Simulation summary

MACE-MPA-0 (machine-learned potential) run on Na2H2OTe (Pm), -2% uniaxial strain along [010] finished: volume per atom = 18.5 Å^3/atom
AM05 run on Pb2ZrTaO6 (P4/mmm) finished: volume per atom = 13.7 Å^3/atom
SCAN run on AgLiO (P6_3/mmc) finished: volume per atom = 11.2 Å^3/atom
PBEsol run on Cd5S3Se2 (R3m), at 8 GPa finished: volume per atom = 23.5 Å^3/atom
PBE run on Lu2YFe (Pnma) finished: volume per atom = 24.2 Å^3/atom
PET-OMAD-S (machine-learned potential) run on VWN2 (R-3m), at 10 GPa (remark: doubtful: it relaxed to a cell whose proportions differ from the given one's by over 8%) finished: volume per atom = 9.0 Å^3/atom
PBEsol run on SrAl2NbO6 (I-42m) finished: volume per atom = 9.9 Å^3/atom
PBEsol run on In2GaAlO6 (P-6m2), +0.75% uniaxial strain along [0001] finished: volume per atom = 11.3 Å^3/atom
CHGNet 0.3.0 (machine-learned potential) run on Sn5SSeTe3 (I4mm), +1% biaxial strain in the (110) plane finished: volume per atom = 31.2 Å^3/atom
LDA run on trigonal Se (P3_121), -1% uniaxial strain along [11-20] (remark: doubtful: it relaxed to a cell whose proportions differ from the given one's by over 8%) finished: volume per atom = 22.8 Å^3/atom [lab value: unstrained Se (P3121): volume = 26.10 Å³/atom (diffraction)]
PBE run on Sc2InAlO6 (R3), R3 order with 77% unlike pairs finished: volume per atom = 11.4 Å^3/atom
rigid-ion Morse (force field) run on GeSi3O8 (Pmm2) finished: volume per atom = 8.6 Å^3/atom